Compound & Symmetry & Method & Result & expt. \\
\hline
Mg$_2$Co$_3$O$_6$ & C2/m & hybrid DFT (HSE06) & calculated electronic band gap 2.98 eV & - \\
LiMnVO$_4$ & I$\bar{4}$ & r²SCAN+U & mean atomic volume 13.6 Å3/atom & LiMnVO4 (Cmcm): volume = 11.45 Å³/atom (297 K, diffraction) \\
RbVF4 & P4/mbm & DFT (r2SCAN) & crystallographic density D$_x$ 3.83 g/cm3; formation energy with respect to competing phases -10 meV/atom; E$_{coh}$ 4.75 eV/atom & - \\
MnAg$_4$ & P$\bar{3}$m1 & DFT (PBE) & heat of formation 0.13 eV/atom & - \\
yttrium titanium tantalate & Cm & DFT (r2SCAN) & calculated electronic band gap 4.07 eV & - \\
Na5Mn5P4N & C2/m & DFT (r2SCAN) & mean atomic volume 18.0 Å3/atom & - \\
LiNiRuF6 & P312 & r²SCAN+rVV10 & mean atomic volume 10.5 Å3/atom & - \\
LuGaWO6 & P312 & hybrid DFT (HSE06) & magnetic moment per atom 0.00 μB per atom & - \\